Q: What does HSE12s+SOC give for the (100) surface of In4AlP2Sb3 [C2] (4.9 Å thin film) (remark: doubtful: the gap is so narrow that the bands may be crossed or inverted)?
A: The calculated direct gap Eg,dir is 0.160 eV.

Task: estimate the HSE06@PBE result for a (001) film of CsAgCl2 (about 11 Å thick, with Au for the outermost Ag).
Answer: calculated direct gap Eg,dir 2.761 eV

Q: What does HSE12 give for Nb2Mo2O11 [R-3m]?
A: The calculated direct gap Eg,dir is 4.062 eV.

Q: What does GW (G₀W₀@r2SCAN) give for the (101) surface of low cristobalite (silicon dioxide) (8.2 Å thin film)?
A: The calculated direct gap Eg,dir is 9.308 eV.
In the lab, bulk SiO2 (P42/mnm) shows an optical gap of 8.75 eV (single crystal, 290 K, optical absorption threshold).

Task: estimate the DFT-PBEsol result for the (100) surface of K2TlVSe4 [I-42m] (7.8 Å thin film).
Answer: calculated direct gap Eg,dir 1.403 eV

Task: estimate the r2SCAN+D4 result for a sheet of In2Ga6Se7S [Cm] (2 layers).
Answer: calculated direct gap Eg,dir 1.921 eV

Q: What does HSE12s give for the (101) surface of silver mercury iodide [I-42m] (22.6 Å thin film)?
A: The calculated direct gap Eg,dir is 2.574 eV.
In experiments on Ag2HgI4 (I-4), the band gap is 2.45 eV (nanostructure, diffuse reflectance).

Q: What does HSEsol give for the (100) surface of SnPtO4 [Cmmm] (6.5 Å film)?
A: The calculated direct gap Eg,dir is 1.786 eV.

Q: What does WC give for BPSe4 [I-4]?
A: The calculated direct gap Eg,dir is 1.632 eV.

Q: What does DFT (LDA) give for a sheet of Zr3S5Te [P31m] (1 layer)?
A: The calculated direct gap Eg,dir is 1.169 eV.

Task: estimate the DFT-PBEsol result for the (100) surface of AgZn2GaO4 [I-42m] (9.6 Å thin film).
Answer: calculated direct gap Eg,dir 0.707 eV

Task: estimate the TM result for an isolated sheet of Hf4ZrSe10 [C2/m] (1L nanosheet).
Answer: calculated direct gap Eg,dir 1.366 eV

Q: What does HSE06+SOC give for MnAlSi [I4mm]?
A: The calculated direct gap Eg,dir is 2.311 eV.

Q: What does DFT-HSE06 give for InGa2PSb2 [Cm]?
A: The calculated direct gap Eg,dir is 0.517 eV.

Q: What does optB88-vdW give for the (010) surface of tantalum dioxide [P21/c] (7.2 Å thin film)?
A: The calculated direct gap Eg,dir is 0.606 eV.
Experiment gives TaO2 (P42/mnm) a band gap of 0.3 eV (film, spectroscopic ellipsometry).

Q: What does DFT-HSE06 give for RbSrSb [P4/nmm]?
A: The calculated direct gap Eg,dir is 1.852 eV.

Task: estimate the HSE12s+SOC result for the (11-20) surface of CaHgBr2 [R-3m] (18.7 Å thin film) (remark: doubtful: the result may owe much to the strain of another method's geometry).
Answer: calculated direct gap Eg,dir 1.771 eV

Q: What does HISS give for Cd3ZnS3Te [P3m1]?
A: The calculated direct gap Eg,dir is 0.949 eV and the hole effective mass mh* harmonically averaged over directions is 0.338 m_0.

Q: What does HSE03+SOC give for the (010) surface of Cs2PbZn2S4 [C2/m] (8.1 Å film)?
A: The calculated direct gap Eg,dir is 2.319 eV.

Task: estimate the DFT-HSE06 result for antifluorite dimagnesium carbide.
Answer: calculated direct gap Eg,dir 2.337 eV

Q: What does HSE12+SOC give for BeZn2STe2 [P63mc]?
A: The calculated direct gap Eg,dir is 1.444 eV.

Task: estimate the HSEsol result for the (11-20) surface of Ga3AlAs3Sb [R3m] (8.2 Å film).
Answer: calculated direct gap Eg,dir 1.838 eV

Q: What does sX-LDA give for the (010) surface of Al5PAsSb3 [Imm2] (8.4 Å thin film)?
A: The calculated direct gap Eg,dir is 1.172 eV.

Task: estimate the HSEsol result for the (100) surface of In4GaP5 [I-4m2] (4.1 Å thin film).
Answer: calculated direct gap Eg,dir 2.177 eV
As measured, bulk Ga0.2In0.8P (alloy, F-43m) has a band gap of 1.54 eV (single crystal, 300 K, direct, absorption).